Simulation summary

cubic Co1 Y1 Zn4 in F$\bar{4}$3m by MACE-MPA-0 (machine-learned potential) -> mean atomic volume 15.4 Å3/atom
orthorhombic B2 Ni3 in Immm, +1% uniaxial deformation along [001] by PBEsol -> mean atomic volume 8.4 Å3/atom
hexagonal As1 Au1 Sr1 in P$\bar{6}$m2, under 2 GPa by r²SCAN -> mean atomic volume 24.1 Å3/atom
monoclinic Fe1 Hf1 Ta4 in C2/m by HSE06 (remark: doubtful) -> mean atomic volume 18.0 Å3/atom
cubic Co1 Mg1 Mn2 in F$\bar{4}$3m by LDA (remark: not the ground state; doubtful) -> mean atomic volume 11.5 Å3/atom
monoclinic C$_4$H$_{16}$Cl$_4$FeN$_2$ in P2$_1$/c, under 1 GPa by rVV10 -> mean atomic volume 10.4 Å3/atom [observed: C4H16Cl4FeN2 (P21/c) at ambient pressure: volume 11.92 Å³/atom (173 K, diffraction)]
tetragonal Be1 Mg1 Se2 in I$\bar{4}$2d by r²SCAN -> mean atomic volume 21.3 Å3/atom
cubic Ba1 Pt1 Si1 in P2$_1$3 by PBEsol -> mean atomic volume 24.1 Å3/atom
WAl8 in I4/mmm, +1% biaxial strain in the (001) plane by r²SCAN -> mean atomic volume 15.8 Å3/atom
rhombohedral H12 O9 Te1 Zn1 in R3, under 3 GPa by HSE06 -> mean atomic volume 8.4 Å3/atom
rhombohedral C1 F2 Sc2 in R$\bar{3}$m by r2SCAN+D3(BJ) -> mean atomic volume 13.0 Å3/atom
rhombohedral Ag3 As2 Na3 in R$\bar{3}$m, +2.4% uniaxial deformation along [1$\bar{1}$00] by PBEsol -> mean atomic volume 22.8 Å3/atom